DFT results

| Crystal | Space group | Case | Functional | Remark | Result | experiment |
|---|---|---|---|---|---|---|
| Ag3BrS | R3 | - | r2SCAN | doubtful | hole conductivity effective mass (directional harmonic mean) 2.164 m₀ | - |
| Co5Ru | C2/m | (100) in-plane biaxial strain of -1% | PBEsol | - | total magnetic moment per atom 1.23 μB per atom | - |
| BiO6RuSc2 | R3 | (0001) in-plane biaxial strain of +1.5% | r2SCAN | - | total magnetic moment per atom 0.10 μB per atom | - |
| FeSe | - | two-dimensional crystal, biaxial in-plane strain ε = +0.8% | PBEsol | doubtful | vacuum work function 4.39 eV | - |
| HfZrMoN3 | P3m1 | - | r2SCAN+SOC | - | cell volume per atom 11.4 A^3/atom | - |
| Bi2RuFeO6 | R3 | +3% biaxial strain in the (0001) plane | PBE | doubtful | cell volume per atom 13.0 A^3/atom | - |
| Ta2VN3 | P-6 | - | LDA | - | cell volume per atom 10.3 A^3/atom | - |
| HfOS3Zr | Amm2 | - | SevenNet-l3i5 (machine-learned potential) | - | cell volume per atom 19.9 A^3/atom | - |
| Cr2HfNi9 | I4/mmm | - | PBE | - | maximum atom-resolved spin moment 1.750 μB | - |
| NbS4Sn | P-6m2 | - | PBE | - | mean density of states in a window of roughly ±0.2 eV centred on E_F 0.567 states/eV per atom | - |
| SiC | P63/mmc | at 8 GPa | rev-vdW-DF2 | - | cell volume per atom 12.5 A^3/atom | SiC (R3m) at ambient pressure: volume 10.36 Å³/atom (diffraction) |
| MnCoNi2 | F-43m | - | PET-OMat-S (machine-learned potential) | - | ΔE_f 0.05 eV/atom | - |